Computed values

Formula; Symmetry; System; Method; Volume [Å³/atom]; experiment
AuCu; Pmma; -; r2SCAN meta-GGA; 14.5; AuCu (P4/mmm): volume = 14.39 Å³/atom (diffraction)
SO3; P2_1/c; -; rVV10; 13.2; volume = 13.78 Å³/atom (diffraction)
NiSr2Ge; R3m; -; OFR2; 30.7; -
Pd3NiRu4Si4; I-42m; -; DFT (PBEsol); 13.4; -
CaBaF2; C2/m; -; SG4; 25.8; -
Al4GaInP2As4; Cm; +2% biaxial strain parallel to (100); DFT (PBEsol); 23.4; -
CaLaIrCu; P3m1; -; r2SCAN meta-GGA; 24.4; -
Be2SSe; P-4m2; at 2 GPa; HSE12s; 15.2; -
ZnMgO2; Cmmm; +1% biaxial strain parallel to (001); DFT (PBEsol); 12.5; -
BiLi4RbCsSb; Pmm2; -; PBEsol+D3(BJ); 28.5; -
CdZn2O3; Cmc2_1; -; SevenNet-0+D3(BJ) (machine-learned potential); 13.5; -
Hg2SSe; P-4m2; -; DFT (PBEsol); 27.1; -
Al2SbBi; P-4m2; -; DFT-LDA; 29.6; -
ZnMg3O4; P3m1; +0.75% biaxial strain parallel to (0001); PET-OMat-S (machine-learned potential); 12.4; -
SrO; P6_3/mmc; -; rigid-ion Morse (force field); 17.2; SrO (Fm-3m): volume = 17.18 Å³/atom (diffraction)
VInSe2; P-6m2; -; r2SCAN meta-GGA; 21.8; -
2H-NbS2; P6_3/mmc; -; HSE06+D3(BJ); 17.7; -
LaCa2Ba; P4/mmm; -; PET-OMAD-S (machine-learned potential); 42.8; -
Sc2Ba2O5; P4/mmm; at 6 GPa; LAK; 15.5; -
BaO3; Aea2; -; DFT-LDA; 15.8; -
ZnMgSe2; P-4m2; at 4 GPa; PET-OMat-S (machine-learned potential); 23.6; -
Ag2LiSi; Fm-3m; -; r2SCAN meta-GGA; 15.1; -
Cu2Ti3; I4/mmm; at 2 GPa; HSE06 hybrid DFT; 14.7; -
Cs2Rb2OBr2; I4/mmm; -; MACE-MPA-0 (machine-learned potential); 41.5; -
Ga2ZnO4; Cmcm; -; HSE06 hybrid DFT; 9.5; -
Li2TlAsCl6; R-3; -; HSE06 hybrid DFT; 27.1; -
CsRbSn2O3; R-3m; -; r2SCAN+D3(BJ); 24.4; -
cubic inverse perovskite Sr3GeO; -; -; DFT (PBEsol); 25.0; Sr3GeO (Pnma): volume = 25.73 Å³/atom (diffraction)
Zr2Hf2CN3; P3m1; -; HISS; 11.9; -
W3VCN3; P3m1; -; r2SCAN meta-GGA; 9.9; -
KRbS; Pnma; -; r2SCAN+D3(BJ)-ATM; 31.7; -
Al2SSe2; Cm; -; r2SCAN meta-GGA; 24.1; -